Computed values

Ca2TiSnO6 [P4/mmm], on the lattice of Pb2TiSnO6 | r2SCAN (remark: doubtful) | direction-averaged hole mass mh (harmonic mean) 1.226 mₑ
RuCuAg [I4mm, No. 107], +1.5% biaxial strain in the (110) plane, other dimensions held | WC | theoretical VBM–CBM gap 0.00 eV
Hf2ZrS6, 2D form | PBE (remark: doubtful) | electron band mass 0.45 mₑ
Rb2CrSi3O9 [P1, No. 1] | PBE+U | theoretical Eg sampled on the k-grid (possibly larger than the full-zone gap, set to 0 when less than 0.1 eV) 1.24 eV
BaS [P6_3/mmc, No. 194], +2.4% uniaxial strain along [1-100] | r2SCAN | volume per atom 33.9 Å³/atom; vs measured: unstrained BaS (Fm-3m): volume 32.58 Å³/atom (diffraction)
IrCo4Al7 [Pmmm, No. 47], +1% biaxial strain in the (001) plane | vdW-DF | electronic density of states near the Fermi level (within about 0.4 eV) 0.631 states/eV per atom
Ni5Al3 [Cmmm, No. 65], on the lattice of Ni5Ga3 | PBEsol | average nearest-neighbor distance 2.440 Å | ⟨d⟩ from the Al site to its 12 NNs 2.547 Å
Ca2ScNbO6 [Pmm2, No. 25] | LDA (remark: doubtful) | electron band mass 0.94 mₑ
L21 TiFe2Sn, -2.4% biaxial strain in the (001) plane, other dimensions held | rSCAN | ΔE vs. the undeformed cell 26.66 meV per atom | average in-plane stress (tensile positive) -13.36 GPa
Cr2SeTe [P4mm, No. 99] | r2SCAN (remark: doubtful: it includes the strain energy of another functional's geometry) | formation energy from the elements -0.05 eV/atom
BiAsSTe2, 2D form | PBEsol+D3(BJ) (remark: doubtful) | ionization energy 5.08 eV
HgSbSeS2, 2D form, +1.6% biaxial strain in its plane | PBEsol | average nearest-neighbor distance 2.415 Å | distance between the outermost atomic planes 5.250 Å | minimum first-shell distance around S 2.361 Å | longest S–neighbour distance in the first coordination sphere 2.718 Å